Calculated properties

Task: estimate the rSCAN result for orthorhombic ordered Si0.5Sn0.5 in Fmmm (-2.4% biaxial strain in the (010) plane).
Answer: volume 27.6 Å³ per atom

Q: What does GFN1-xTB (tight binding) give for WMo3S8 in Pmm2 (at 3 GPa)?
A: The volume is 16.7 Å³ per atom.

Task: estimate the DFT (PBE) result for tetragonal Sr2ZrRuO6 (strontium zirconium ruthenium oxide) in P4/mcc.
Answer: volume 13.3 Å³ per atom

Q: What does MACE-MPA-0 (machine-learned potential) give for monoclinic YLuTa2O8 (yttrium lutetium tantalum oxide) in C2 (+2% uniaxial strain along [010])?
A: The volume is 12.5 Å³ per atom.

Task: estimate the DFT (PBE) result for W2Mo in Fmmm.
Answer: volume 16.1 Å³ per atom

Task: estimate the PET-MAD-S 1.6 (machine-learned potential) result for orthorhombic intermetallic LaSrBi in Imm2.
Answer: volume 35.9 Å³ per atom

Q: What does PET-OMat-S (machine-learned potential) give for trigonal Al2InAs2Sb in P3m1?
A: The volume is 27.6 Å³ per atom.

Q: What does DFT (PBEsol) give for tetragonal Sc2MgGeO6 in P4/mmm?
A: The volume is 10.2 Å³ per atom.

Q: What does PET-OMat-S (machine-learned potential) give for Hf3NbFe8 in P3m1?
A: The volume is 13.7 Å³ per atom.

Q: What does DFT (PBEsol) give for monoclinic ordered Hf0.5Zr0.5O2 in Pc (+0.75% uniaxial strain along [001])?
A: The volume is 11.5 Å³ per atom.

Q: What does GFN1-xTB (tight binding) give for Si in C2/m?
A: The volume is 22.9 Å³ per atom.
Measurements on Si (Fd-3m) find a volume of 20.02 Å³/atom (298 K, diffraction).

Task: estimate the DFT (PBE) result for rhombohedral ordered Ni2Ge0.5Si0.5 in R-3m.
Answer: volume 13.2 Å³ per atom

Task: estimate the DFT (PBE) result for PbCdSe2 in R-3m (+3% biaxial strain in the (0001) plane).
Answer: volume 27.4 Å³ per atom

Q: What does DFT (PBE) give for tetragonal intermetallic In5Bi3 in I4/mcm?
A: The volume is 29.6 Å³ per atom.

Q: What does PET-OMAD-S (machine-learned potential) give for orthorhombic TaTi2PdSi4 (tantalum titanium palladium silicide) in Pmmm?
A: The volume is 14.5 Å³ per atom.

Q: What does PET-MAD-S 1.6 (machine-learned potential) give for rhombohedral HfTaO4 (hafnium tantalum oxide) in R-3m?
A: The volume is 10.5 Å³ per atom.